| Compound | Symmetry | Case | Theory | Computed bandgap energy [eV] | measured |
|---|---|---|---|---|---|
| Sc3GaBAlN6 | Cm | - | DFT-PBE | 2.0 | - |
| rhombohedral ScSbSe2Te | R3m | two-dimensional structure, thickness 1 layer | vdW-DF-cx | 1.4 | - |
| tetragonal Hf2ZrSnO8 | I-42m | - | B3LYP | 5.5 | - |
| HgIn2 | I4/mmm | (100) surface, 3.4 Å film | DFT-PBE | 0.0 | - |
| trigonal ZnHgSTe | P3m1 | - | DFT-HSE06 | 0.5 | - |
| monoclinic CuTe2Br(010) surface | P2_1/c | d_slab = 9.6 Å | BLYP+D3(BJ) | 0.2 | bulk CuTe2Br (P21/c): optical gap 1.2 eV (single crystal, 298 K, spectral reflectance) |
| orthorhombic ScNbGa2Sb2(010) surface | Amm2 | d_slab = 3.9 Å | DFT-PBEsol | 0.0 | - |
| tetragonal HfSnO4 | I4_1/amd | - | PBE0@PBE | 4.8 | - |
| B2 AuMg | Pm-3m | (110) surface, 13.8 Å film | DFT-PBEsol | 0.0 | - |
| rhombohedral RbLuOS(11-20) surface | R3m | d_slab = 5.5 Å | DFT-PBEsol | 2.1 | - |
| cubic Pb4TeSe3 | Pm-3m | - | DFT-HSE06 | 0.8 | - |
| 2H-WS2 | P63/mmc | - | DFT (LDA) | 0.9 | band gap 1.35 eV (layer-type) |
| trigonal In2NP(11-20) surface | P3m1 | d_slab = 9.5 Å | DFT-PBEsol | 0.3 | - |
| HfTiSi2 | - | (100)-oriented film, film thickness ~7 Å, plane indexed on the ordered lattice | DFT-PBE | 0.0 | - |
| tetragonal W2Ni(100) surface | I4/mmm | d_slab = 8.0 Å | DFT-PBEsol | 0.0 | - |
| tetragonal RhTaO4(110) surface | I4_1md | d_slab = 7.1 Å | DFT-r2SCAN | 0.7 | - |
| monoclinic Si3Ge2Sn | Cm | - | HSE03 | 0.6 | - |
| tetragonal MgZn2S2Se(100) surface | I-4m2 | d_slab = 8.0 Å | DFT-PBE | 2.3 | - |
| orthorhombic SrHfTe6 | Amm2 | - | PBE+D3(BJ) | 0.0 | - |
| tetragonal CsPbI2Cl | P4/mmm | - | DFT-HSE06 | 2.1 | - |
| monoclinic MgBe3O4(010) surface | Cm | d_slab = 4.3 Å | PW91 | 3.5 | - |
| Rh2CoNiAl4 | P4/mmm | - | r2SCAN+rVV10 | 0.0 | - |
| HfO2 | Pbca | (001) surface, 10.1 Å film | HSE06@PBE | 5.0 | HfO2 (phase not stated): band gap 5.6 eV (approximate, gate dielectric) |
| double perovskite Sr2AlTaO6 | Fm-3m | - | GW (G0W0 from PBE) | 5.3 | - |
| monoclinic Ga2Al2P3Cl3 | C2 | - | HSE06@PBE | 1.9 | - |
| zinc-blende AlAs | - | - | DFT-PBE | 1.5 | band gap 2.15 eV (zincblende, 298 K) |
| monoclinic TaWS4 | Cm | two-dimensional structure, thickness 1 layer | DFT (LDA) | 0.0 | - |
| monoclinic Ru2GeSi | P2_1 | - | rSCAN | 0.2 | RuSi0.5Ge0.5 (alloy, P213): band gap 0.2 eV (electrical transport) |
| rutile MgF2 | P42/mnm | (001) surface, 10.7 Å film | HSE06+D3(BJ) | 8.1 | bulk MgF2 (P42/mnm): band gap 12.0 eV |
| VSnS3Se | P21/m | - | DFT-r2SCAN | 0.0 | - |
| GaAlS3 | R3c | - | HSEsol | 2.6 | - |
| rhombohedral Hf2Zr2N3(11-20) surface | R3m | d_slab = 6.4 Å | r2SCAN+rVV10 | 0.0 | - |